DFT results

BaAu2 (P6/mmm, #191) / PW91 (remark: doubtful) / density of states within about 0.2 eV of the Fermi energy 0.301 states/eV per atom / average Fermi velocity 7.081 10⁵ m/s
Nb2SSe3 (P3m1) / PBE+D3(BJ) / density of states within about 0.2 eV of the Fermi energy 0.914 states/eV per atom
Cs2AuInBr6 (P4/mmm, #123), at the lattice parameters of Cs2AuInI6 / DFT-PBEsol (remark: doubtful) / density of states within about 0.2 eV of the Fermi energy 0.101 states/eV per atom
YCd (Pm-3m, #221), at the lattice parameters of YZn / DFT-r2SCAN (remark: doubtful: the average over energy may be far from the value at the Fermi level itself, and can even change the other way) / density of states within about 0.2 eV of the Fermi energy 0.926 states/eV per atom
NbSnTe4, nanosheet / DFT (LDA) / density of states within about 0.2 eV of the Fermi energy 0.359 states/eV per atom
Be2RuPt (P4/mmm), +1.2% shear strain between [100] and [001] / r2SCAN+rVV10 / density of states within about 0.2 eV of the Fermi energy 0.572 states/eV per atom / average Fermi velocity 5.164 10⁵ m/s
PtNi3SiGe3 (Pm, #6) / LDA (VWN) / density of states within about 0.2 eV of the Fermi energy 0.317 states/eV per atom
Ta2ZrC3 (I4/mmm, #139) / rSCAN / density of states within about 0.2 eV of the Fermi energy 0.280 states/eV per atom
Hf3Pd (P63/mmc), at 5 GPa / PW91 / density of states within about 0.2 eV of the Fermi energy 1.049 states/eV per atom
TaNbRu5Pt (Pmm2, #25), (001)-plane biaxial strain: -3%, cell clamped out of plane / DFT-PBEsol / density of states within about 0.2 eV of the Fermi energy 0.888 states/eV per atom / energy relative to the unstrained structure 60.36 meV per atom / direction-averaged in-plane stress σip (positive for tension) -24.10 GPa
B2 YRh / DFT-PBE (remark: doubtful) / density of states within about 0.2 eV of the Fermi energy 0.546 states/eV per atom / average Fermi velocity 4.838 10⁵ m/s
Pb2HfNbO6 (P4/mmm) / vdW-DF-cx / density of states within about 0.2 eV of the Fermi energy 0.365 states/eV per atom
hafnium (Ibam, #72) / LDA+SOC / density of states within about 0.2 eV of the Fermi energy 0.973 states/eV per atom
HfTiNb2N4 (P2/m, #10), +1.5% biaxial strain parallel to (001) / DFT-PBEsol / density of states within about 0.2 eV of the Fermi energy 0.402 states/eV per atom / energy relative to the unstrained structure 6.821 meV per atom / direction-averaged in-plane stress σip (positive for tension) 7.027 GPa
strontium digallide (P6/mmm, #191) / DFT (LDA) / density of states within about 0.2 eV of the Fermi energy 0.433 states/eV per atom / average Fermi velocity 5.605 10⁵ m/s
HfTa3C4 (C2/m, #12), (100)-plane biaxial strain: +2%, cell clamped out of plane / DFT-PBEsol / density of states within about 0.2 eV of the Fermi energy 0.304 states/eV per atom / energy relative to the unstrained structure 20.43 meV per atom / direction-averaged in-plane stress σip (positive for tension) 14.04 GPa
CoNiCu2 (P4mm, #99) / DFT-PBE / density of states within about 0.2 eV of the Fermi energy 0.698 states/eV per atom / average Fermi velocity 3.439 10⁵ m/s / electron spin polarization in an energy window around EF -53.57 % / max. atomic spin moment ms 1.650 μB
WMo2 (P-3m1, #164), (0001)-plane biaxial strain: +1%, cell clamped out of plane / LDA+SOC / density of states within about 0.2 eV of the Fermi energy 0.586 states/eV per atom / average Fermi velocity 7.089 10⁵ m/s
RbSb2 (Fd-3m, #227) / DFT-PBEsol (remark: doubtful) / density of states within about 0.2 eV of the Fermi energy 0.894 states/eV per atom
CaCdPb (P-62m, #189) / DFT-r2SCAN / density of states within about 0.2 eV of the Fermi energy 0.156 states/eV per atom
NbTiN2 (P-6m2, #187), at the lattice parameters of HfTiN2 / DFT-PBE / density of states within about 0.2 eV of the Fermi energy 0.565 states/eV per atom / average Fermi velocity 3.428 10⁵ m/s
Cr3Si-type Nb3Sb / DFT (LDA) (remark: doubtful) / density of states within about 0.2 eV of the Fermi energy 0.462 states/eV per atom
cubic perovskite SRO / DFT-PBEsol (remark: not the ground state) / density of states within about 0.2 eV of the Fermi energy 0.598 states/eV per atom / electron spin polarization in an energy window around EF 9.89 %
cadmium germanium nitride (R3m, #160), at the lattice parameters of CdSiN2 / DFT-PBE (remark: doubtful) / density of states within about 0.2 eV of the Fermi energy 0.080 states/eV per atom
PbTiO2Se (P4/mmm, #123), at the lattice parameters of PbTiO2S / SCAN (remark: doubtful) / density of states within about 0.2 eV of the Fermi energy 0.053 states/eV per atom
WAg (Pm-3m) / DFT-PBE / density of states within about 0.2 eV of the Fermi energy 1.276 states/eV per atom / average Fermi velocity 3.716 10⁵ m/s
hcp gold / PBEsol+D3 (remark: doubtful) / density of states within about 0.2 eV of the Fermi energy 0.318 states/eV per atom
Pb2SbNbTe6 (P-3m1, #164) / vdW-DF-cx / density of states within about 0.2 eV of the Fermi energy 0.622 states/eV per atom
Ti3CN2 (P-3m1), +1.5% biaxial strain in the (11-20) plane / DFT-PBEsol (remark: doubtful: the k-mesh, or the interpolation on it, may be too coarse) / density of states within about 0.2 eV of the Fermi energy 0.396 states/eV per atom
lanthanum ferrite (Pm-3m, #221), at the lattice parameters of LaAlO3 / DFT (LDA) / density of states within about 0.2 eV of the Fermi energy 0.434 states/eV per atom / electron spin polarization in an energy window around EF -62.65 % / max. atomic spin moment ms 2.464 μB [experiment: unstrained LaFeO3 (Pnma): ordered moment = 4.6 μB (for Fe)]
rock-salt HgTe (Fm-3m) / DFT-PBEsol / density of states within about 0.2 eV of the Fermi energy 0.550 states/eV per atom / average Fermi velocity 8.967 10⁵ m/s / Hill shear modulus 21.40 GPa / isotropic Young's modulus in the Voigt–Reuss–Hill (VRH) scheme 57.48 GPa / stiffness matrix element C11 104.7 GPa / stiffness matrix element C12 39.00 GPa [experiment: HgTe (F-43m): shear modulus = 14.7 GPa, Young's modulus = 39.4 GPa (290 K, Hill average from single-crystal stiffnesses)]
yttrium dialuminide (Fd-3m, #227) / DFT-PBE (remark: doubtful) / density of states within about 0.2 eV of the Fermi energy 0.591 states/eV per atom